1. MoKH$_2$Cl$_8$ (P$\bar{1}$, No. 2): r2SCAN+U+rVV10 hole effective mass along a direction 6° from [01$\bar{1}$] 3.1 m0, hole effective mass along a direction 12° from [1$\bar{1}$$\bar{1}$] 6.3 m0
2. Ir$_2$NiLa$_2$ (Immm, No. 71), Mössbauer signal from 193Ir nuclei: r²SCAN Ir isomer shift relative to Ir metal 1.85 mm/s
3. LaHCl$_2$ (R3m, No. 160): r2SCAN+rVV10 electron eff. mass (ab plane) 3.3 m0, electron effective mass along c 48 m0
4. C$_{16}$H$_{12}$FeN$_8$ (C2/c, No. 15): r2SCAN+rVV10 B/G 3.21, P-wave velocity V$_P$ 4.08 km s⁻¹, shear wave velocity 1.92 km s⁻¹, mean sound velocity v$_m$ 2.16 km s⁻¹, Debye temperature 294 K, lower limit of lattice thermal conductivity 0.92 W/mK
5. dipotassium barium hexanitrocuprate(II) (K$_2$BaCu(NO$_2$)$_6$) (Fmmm, No. 69): r²SCAN mean atomic volume 14.4 Å^3/atom; vs experiment: volume 14.61 Å³/atom (diffraction)
6. Y2ZrTe4 (C2/m): r2SCAN+rVV10 nearest-neighbour Zr–Te distance 2.92 Å, nearest-neighbour Y–Te distance 3.04 Å
7. InLaBa$_2$Te$_5$ (Cmc2$_1$, No. 36): r2SCAN+rVV10 modulus of elasticity in shear 17.0 GPa, E-modulus 43.2 GPa, Poisson's ratio σ 0.27, ρ 5.75 g/cm³, bulk modulus under hydrostatic loading 30.9 GPa, universal anisotropic index 0.70
8. GaSr$_3$HO$_4$ (I4/mcm, No. 140): r²SCAN nearest-neighbour Ga–O distance 1.85 Å, nearest-neighbour Sr–O distance 2.42 Å, nearest-neighbour Sr–H distance 2.52 Å
9. IrHfSc (Pnma, No. 62): r²SCAN ρ × λ (worst axis) 25.7 ×10⁻¹⁶ Ω m²
10. NaCrS$_2$O$_8$ (C2/m, No. 12): r2SCAN+U ΔE$_f$ -1.89 eV atom⁻¹
11. Ca$_3$AsCl$_3$ (Pm$\bar{3}$m, No. 221): HSE06 calculated band-gap energy 2.73 eV
12. Pt$_2$Sr$_3$Si$_4$ (C2/m, No. 12): r²SCAN Pt 5d electron count per atom (filled states) 9.2, E$_F$-referenced center of mass of the occupied Pt 5d partial DOS -3.76 eV, Si 3p electron count per atom (filled states) 3.3, E$_F$-referenced center of mass of the occupied Si 3p partial DOS -2.99 eV
13. Cr$_2$WV$_3$ (P4/mmm, No. 123): r²SCAN interband ε$_2$ averaged over 800–2500 nm 30
14. IBr3Cl2 (C2/c): r2SCAN+rVV10 mean atomic volume 32.2 Å^3/atom
15. LaRaF$_5$ (C2/c, No. 15): r²SCAN electric field gradient V$_{zz}$ at Ra 12.1 ×10²¹ V/m², Ra quadrupolar asymmetry parameter η$_Q$ 0.78, electric field gradient V$_{zz}$ at La 9.94 ×10²¹ V/m², La quadrupolar asymmetry parameter η$_Q$ 0.37, abs(C$_Q$) for La 49.5 MHz, highest La NQR frequency 10.5 MHz
16. Li$_6$KSbO$_6$ (R$\bar{3}$m, No. 166): r²SCAN ΔE$_f$ -2.02 eV atom⁻¹
17. Zr$_6$O (P$\bar{3}$1c, No. 163): r²SCAN electric field gradient V$_{zz}$ at Zr -5.06 ×10²¹ V/m², Zr quadrupolar asymmetry parameter η$_Q$ 0.79, abs(C$_Q$) for Zr 21.5 MHz, highest Zr NQR frequency 5.90 MHz, electric field gradient V$_{zz}$ at O -0.22 ×10²¹ V/m², O quadrupolar asymmetry parameter η$_Q$ 0.00
18. NiCo$_2$ (P$\bar{3}$m1, No. 164): r²SCAN (remark: metallic, and in good metals electrons carry most of the heat) carrier thermal conductivity LσT at 300 K calculated with PBEsol 370 W/mK, B/G 2.11, P-wave velocity V$_P$ 6.31 km s⁻¹, shear wave velocity 3.40 km s⁻¹, mean sound velocity v$_m$ 3.80 km s⁻¹, Debye temperature 515 K, lower limit of lattice thermal conductivity 1.5 W/mK
19. PrNb3O9 (P21/c): r²SCAN compression modulus 131 GPa
20. Tl2CuHgBr6 (C2/m): r2SCAN+U+rVV10 magnetization M 0.00 μ_B/atom
21. Al$_4$Au$_3$Sr$_2$Sb (P$\bar{4}$m2, No. 115): r²SCAN ΔE$_f$ -0.62 eV atom⁻¹
22. Rh$_7$Zr$_4$Ge$_6$ (Im$\bar{3}$m, No. 229): r²SCAN CIE 1976 lightness 79, CIE 1976 a* coordinate -5, CIELAB yellow-blue coordinate b* 3, chroma C* 6
23. Sc3InS (Pm-3m): r²SCAN modulus of elasticity in shear 51.8 GPa, E-modulus 128 GPa, Poisson's ratio σ 0.24, ρ 4.22 g/cm³, bulk modulus under hydrostatic loading 81.4 GPa, universal anisotropic index 1.3
24. Zn$_3$AuCu (P2$_1$/m, No. 11): r²SCAN plasma frequency ω$_p$ 7.03 eV, root-mean-square Fermi velocity 10.9 ×10⁵ m/s, figure of merit ρ$_{0λ}$ 11.3 ×10⁻¹⁶ Ω m², lowest Drude plasma frequency 6.61 eV, Drude plasma energy (maximum over directions) 7.31 eV, resistivity–mean free path product along the best axis 10.4 ×10⁻¹⁶ Ω m²